Calculations on PdLiKBr4 [Pmmm] with DFT (PBE) yield a me* of 0.71 mₑ.
Measurements on Sb2Te3 (R-3m) at ambient pressure find a volume of 31.97 Å³/atom (302 K, diffraction). With rev-vdW-DF2, we obtain for Sb2Te3 (antimony(III) telluride) [R-3m] (pressurized to 2 GPa) a mean atomic volume of 32.1 Å3/atom.
With DFT (PBEsol), we obtain for ScIn2N3 [P3m1] a me* of 0.13 mₑ.
Experimentally, unstrained TiO2 (anatase, I41/amd) has a smallest direct gap of 3.5 eV. Calculations on anatase TiO2 [I41/amd] (-3% biaxial strain in the (110) plane) with GW (G0W0@PBE) yield a calculated smallest direct gap of 3.801 eV.
Calculations on VLi2Se2 [P-4m2] (ordered P-4m2 structure with 67% unlike-atom pairs) with PET-OMat-S (machine-learned potential) yield a mean atomic volume of 21.4 Å3/atom.
With PET-OMAD-S (machine-learned potential), we obtain for NbP [I41md] (-3% uniaxial strain along [110]) an elastic strain energy of 15.20 meV/atom and a uniaxial stress σ (positive in tension) of -10.37 GPa.
Calculations on In5B2Sb7 [R3m] with MACE-MPA-0 (machine-learned potential) yield a G_VRH of 16.68 GPa, a Hill-averaged Young's modulus of 44.73 GPa, a C11 of 67.26 GPa, a C12 of 32.99 GPa, a C13 of 32.75 GPa and a C33 of 95.74 GPa.
When GaP (P63mc) is measured, the band gap is 2.19 eV (nanostructure, film, 10 K, photoluminescence excitation). With GW (G0W0@PBE), we obtain for wurtzite GaP [P63mc] a calculated energy band gap of 2.05 eV.
With DFT (PBEsol), we obtain for HfZr3Ti2N6 [Cm] (+1% biaxial strain in the (001) plane) a maximum distance from Ti to its first-shell neighbors of 2.246 Å and an εzz (z normal to the (001) plane) of -0.632 %.
With PBE+D3(BJ), we obtain for AlB7N8 [Cmm2] (-0.5% uniaxial strain along [100]) (remark: doubtful) a me* of 0.79 mₑ.
With MACE-MPA-0 (machine-learned potential), we obtain for Co3PtSi4 [R3] a ΔEf of -0.52 eV per atom.
Calculations on Pt4Na7Sb [R3] with DFT (PBEsol) yield a DOS within ~0.4 eV of EF of 0.328 states/eV per atom.
With HSE06 hybrid DFT, we obtain for Sc3InN4 [P4/mmm] a calculated energy band gap of 1.33 eV.
With r2SCAN meta-GGA, we obtain for Fe3Ru3La2Si4 [P2/m] (uniaxial strain ε = -0.5% along [010]) a net magnetization of 0.44 μB/atom.
Calculations on ScMg2TaS6 [Fm-3m] with DFT (PBE) yield a mean atomic volume of 22.9 Å3/atom.
As measured, SiC (phase not stated) has a formation enthalpy of -15 kcal/mol (298 K). With PET-MAD-S 1.6 (machine-learned potential), we obtain for SiC (silicon carbide) [Cm] a ΔEf of 0.33 eV per atom.
With PET-OMAD-S (machine-learned potential), we obtain for Nb2AsP [Cm] (remark: without LO-TO splitting) an ω_max(Γ) of 390 cm^-1.
With DFT (PBEsol), we obtain for BaSrTi2O6 [P4/mmm] (+1.2% uniaxial strain along [100]) a me* of 0.56 mₑ.
Calculations on TiZrHf2O8 [P-4m2] (pressurized to 3 GPa) with DFT (PBE) (remark: doubtful: the differences between the cells may be largely numerical noise or rounding) yield a me* of 1.30 mₑ.
Calculations on ZnCdMg2S4 [Pm] (ε_biax = +0.75% in the (010) plane) with PET-OMAD-S (machine-learned potential) yield an elastic strain energy of 0.825 meV/atom and a mean in-plane stress (negative in compression) of 0.762 GPa.
Calculations on AlGaP2 [P3m1] (pressurized to 2 GPa) with DFT (PBE) yield a mean atomic volume of 20.4 Å3/atom.
With WC, we obtain for NbTa3C4 [C2/m] ((001) biaxial strain, ε∥ = +3%, ε⊥ = 0) a calculated energy band gap of 0.00 eV.
With PET-OMat-S (machine-learned potential), we obtain for CoPt3GeSi3 [Pm] a mean atomic volume of 14.8 Å3/atom.
Experiment gives Mg2SiO4 (forsterite, Pnma) a band gap of 8.7 eV (300 K, normal-incidence specular reflectance). Calculations on Mg2SiO4 (magnesium orthosilicate) [P-3m1] with PBE+D3(BJ) yield a calculated smallest direct gap of 4.761 eV.
With HSE06@PBE, we obtain for CsNaGeF6 [F-43m] (using the NaTlGeF6 cell parameters) a calculated smallest direct gap of 8.265 eV.
In the lab, Cd0.5Zn0.5S0.5Se0.5 (wurtzite, P63mc) shows a band gap of 2.43 eV (film, 300 K, optical transmission). With PBE+D3(BJ), we obtain for ZnCdSSe [Pmm2] (pressurized to 1.5 GPa) a calculated smallest direct gap of 0.999 eV.
With WC, we obtain for Ti2BiLiO6 [P4/mmm] (using the LiBiSn2O6 cell parameters) a calculated energy band gap of 1.61 eV.
With DFT (PBEsol), we obtain for an atomically thin sheet of BiNiSbTe4 a DOS within ~0.2 eV of EF of 0.717 states/eV per atom and a largest local spin magnetic moment μ_spin of 0.000 μ_B.
Calculations on Zr3TiO8 [I-42m] with DFT (PBE) yield a unit-cell edge length a of 5.070 Å, a cell parameter along the c axis of 10.56 Å, a theoretical density of 5.499 g/cm^3, an average nearest-neighbor distance of 1.988 Å, a min. O–1NN distance of 1.859 Å and a maximum distance from O to its first-shell neighbors of 2.234 Å.
With DFT (PBEsol), we obtain for SnPdNiAu [P3m1] a mean atomic volume of 17.7 Å3/atom.
Calculations on B2NP [P-6m2] with GFN1-xTB (tight binding) (remark: doubtful: it relaxed to a cell whose proportions differ from the given one's by over 8%) yield a K0 of 107 GPa.
With DFT (PBE), we obtain for GaZn3Ni3Sb [Amm2] (pressurized to 8 GPa) a DOS within ~0.2 eV of EF of 0.379 states/eV per atom.